First-principles data

Q: What does HSE06 give for Ti2TaAl (P4/mmm)?
A: The D(E) averaged from about 0.2 eV below to about 0.2 eV above EF is 0.680 states/eV per atom and the avg. Fermi velocity vF is 4.639 10⁵ m/s.

Task: estimate the LDA result for MnPd (#123) (remark: not the ground state).
Answer: D(E) averaged from about 0.2 eV below to about 0.2 eV above EF 0.691 states/eV per atom, avg. Fermi velocity vF 4.395 10⁵ m/s, spin polarisation of the electronic states near the Fermi level -52.62 % and largest local magnetic moment (spin contribution) 3.637 μ_B
Experimentally, MnPd (CuAuI type, P4/mmm) has an ordered moment of 4.4 μB (for Mn, 298 K, neutron diffraction).

Q: What does PBEsol give for NbRhAl5 (#123)?
A: The bulk elastic modulus is 134 GPa.

Task: estimate the LDA result for C10H10O4Se2 (P-1).
Answer: calculated Eg^dir 2.746 eV

Task: estimate the optB88-vdW result for Cu2CdSnS3Se (#9).
Answer: D(E) averaged from about 0.4 eV below to about 0.4 eV above EF 0.341 states/eV per atom

Task: estimate the r²SCAN+SOC result for Be2Sn2P3Sb (C2).
Answer: volume 21.7 Å³ per atom

Task: estimate the HSE06 result for Pb3CdSe4 (Amm2) (at 1 GPa).
Answer: calculated Eg^dir 1.123 eV and median photon energy hν for optical transitions 3.311 eV

Q: What does r²SCAN+rVV10 give for TiTa5NiPt (#25) (remark: doubtful: it includes the strain energy of another functional's geometry)?
A: The formation enthalpy is -0.31 eV atom⁻¹.

Task: estimate the r²SCAN0 result for ferroelectric LiTaO3 (R3c) (+2% uniaxial strain along [1-100], other dimensions held).
Answer: calculated VBM–CBM gap 6.30 eV
In experiments on unstrained LiTaO3 (near-stoichiometric ferroelectric LiTaO3, R3c), the optical gap is 4.7 eV (UV-visible-NIR absorption).

Task: estimate the HSE06 result for Sb2GaP2As (#107).
Answer: calculated VBM–CBM gap 0.00 eV

Q: What does LDA give for In5N2Sb3 (#44) (uniaxial strain ∥ [010]: +0.8%)?
A: The D(E) averaged from about 0.2 eV below to about 0.2 eV above EF is 0.255 states/eV per atom.

Task: estimate the LDA result for Li4OBr2 (I4/mmm) (+2% biaxial strain in the (110) plane).
Answer: conduction-band effective mass 0.42 m0

Task: estimate the LDA result for Rh2CoBi (#139) (120° spin spiral).
Answer: net spin moment 0.00 μB per atom

Q: What does PBEsol+SOC give for NbIrSi (#189)?
A: The D(E) averaged from about 0.2 eV below to about 0.2 eV above EF is 0.748 states/eV per atom.

Task: estimate the PET-OMat-S (machine-learned potential) result for PdAuSn4 (#123).
Answer: elastic stiffness constant C11 70.32 GPa, elastic stiffness constant C12 68.42 GPa, elastic stiffness constant C13 61.63 GPa, elastic stiffness constant C33 88.04 GPa and elastic stiffness constant C44 2.12 GPa

Task: estimate the r²SCAN result for BaSrIn2Sb2 (P-3m1) (on the lattice of BaSrAg2Sb2).
Answer: D(E) averaged from about 0.2 eV below to about 0.2 eV above EF 0.206 states/eV per atom

Task: estimate the PBEsol result for Mg2ZnCdO4 (C2/m).
Answer: k at 193 nm 0.709

Task: estimate the LDA result for CoNi2Ge (#123).
Answer: formation enthalpy -0.26 eV atom⁻¹

Q: What does PET-OMat-S (machine-learned potential) give for Mn5Pd (P-3m1)?
A: The G_VRH is 80.28 GPa, the Young's modulus (Voigt–Reuss–Hill average) is 198.2 GPa, the elastic stiffness constant C11 is 250.4 GPa, the elastic stiffness constant C12 is 50.28 GPa, the elastic stiffness constant C13 is 54.66 GPa and the elastic stiffness constant C33 is 304.4 GPa.

Q: What does vdW-DF-C09 give for Ca4Bi4O8IBr3 (Cm) (-1% biaxial strain in the (010) plane)?
A: The calculated Eg^dir is 3.230 eV.

Task: estimate the PBEsol result for C3Si7 (Cm).
Answer: volume 13.4 Å³ per atom

Q: What does PBEsol give for Co2Ni (Pnma)?
A: The D(E) averaged from about 0.4 eV below to about 0.4 eV above EF is 1.103 states/eV per atom, the spin polarisation of the electronic states near the Fermi level is -61.65 % and the largest local magnetic moment (spin contribution) is 1.629 μ_B.

Task: estimate the HSE06 result for HfTiSSe3 (#6).
Answer: calculated VBM–CBM gap 0.53 eV

Q: What does PBEsol give for wurtzite magnesium selenide (#186) (remark: without LO-TO splitting)?
A: The highest phonon wavenumber at q = 0 (without LO–TO splitting) is 289 1/cm.

Q: What does SevenNet-0 (machine-learned potential) give for CdIn3Ir4Rh4Al4 (P-43m)?
A: The G_VRH is 20.86 GPa, the Young's modulus (Voigt–Reuss–Hill average) is 60.28 GPa, the elastic stiffness constant C11 is 212.4 GPa, the elastic stiffness constant C12 is 167.8 GPa, the elastic stiffness constant C44 is 19.96 GPa and the VRH Poisson's ratio is 0.445.

Task: estimate the r²SCAN result for MoCo3 (I4/mmm) (on the lattice of CrCo3).
Answer: net spin moment 0.48 μB per atom

Task: estimate the r²SCAN result for A15 V3Ge (#223) (applied [001]–[110] shear of +3.38%).
Answer: D(E) averaged from about 0.2 eV below to about 0.2 eV above EF 1.365 states/eV per atom, E_strain 2.113 meV per atom and shear component of the stress tensor 1.780 GPa

Task: estimate the r²SCAN result for Au6InSn (#65) (applied [100]–[010] shear of +0.75%).
Answer: D(E) averaged from about 0.2 eV below to about 0.2 eV above EF 0.346 states/eV per atom, E_strain 0.054 meV per atom and shear component of the stress tensor 0.120 GPa

Task: estimate the HSE06 result for LiS (P63/mmc) (+1.5% biaxial strain in the (0001) plane).
Answer: calculated Eg^dir 2.415 eV, harmonic mean of the directional hole effective masses 0.868 m0, E_strain 2.134 meV per atom and mean in-plane stress (negative in compression) 1.477 GPa

Q: What does HSE06 give for CsLi2Cl3 (#115)?
A: The volume is 25.6 Å³ per atom.

Q: What does PET-MAD-S 1.6 (machine-learned potential) give for GaSc3N3As (#156)?
A: The lowest optical phonon frequency at Γ (imaginary shown as negative) is 42.55 1/cm.

Q: What does PBEsol give for Ag3PO4 (silver phosphate) (#218) (+1.5% biaxial strain parallel to (001))?
A: The absorption edge at α = 10 μm⁻¹ is 3.457 eV, the optical reflectivity at a wavelength of 589 nm is 15.45 %, the refractive index at 589 nm is 2.275, the k at 589 nm is 0.192, the refractive index at 193 nm is 1.804 and the k at 193 nm is 0.946.
In the lab, unstrained Ag3PO4 (cubic H2_1, P-43n) shows a refractive index of 1.975 (at 589 nm).